- Cd2ZnSe2Te (I-4m2, no. 119): B1WC calculated band gap 1.39 eV
- InAl2Ga2N3As2 (Cm, no. 8): r²SCAN calculated band gap 0.00 eV
- cesium tribromocuprate(II) (I4/mmm, no. 139), uniaxial ε_[001] = +2.4%, ε_⊥ = 0: r²SCAN calculated band gap 0.23 eV [measured: unstrained CsCuBr3 (orthorhombic, face-sharing octahedral dimers, C2221): band gap = 1.8 eV (powder, 300 K, diffuse reflectance UV-Vis)]
- Si3C4 (C2/m, no. 12), +4.5% shear, axes [100] and [010]: HLE17 calculated band gap 1.39 eV
- Sr3Cu2O5 (Immm): PBEsol+D3(BJ) calculated band gap 0.00 eV
- Rb2HgRuF6 (Fm-3m, no. 225): r²SCAN calculated band gap 0.00 eV
- α-dimagnesium tricarbide: HSE06 calculated band gap 2.46 eV
- Mg4CrSTe4 (I-4, no. 82): rVV10+SOC calculated band gap 0.00 eV
- Fr9Bi2Sb (Immm, no. 71), (010)-plane biaxial strain: -2.25%: HISS+SOC calculated band gap 0.00 eV
- Y2TaN3O (Immm, no. 71): N12-SX calculated band gap 1.34 eV
- Ga4SnSb2Te (Fmm2), Fmm2 order: PBEsol calculated band gap 0.00 eV
- C4H6N6O3 (C2/c, no. 15): HISS calculated band gap 3.95 eV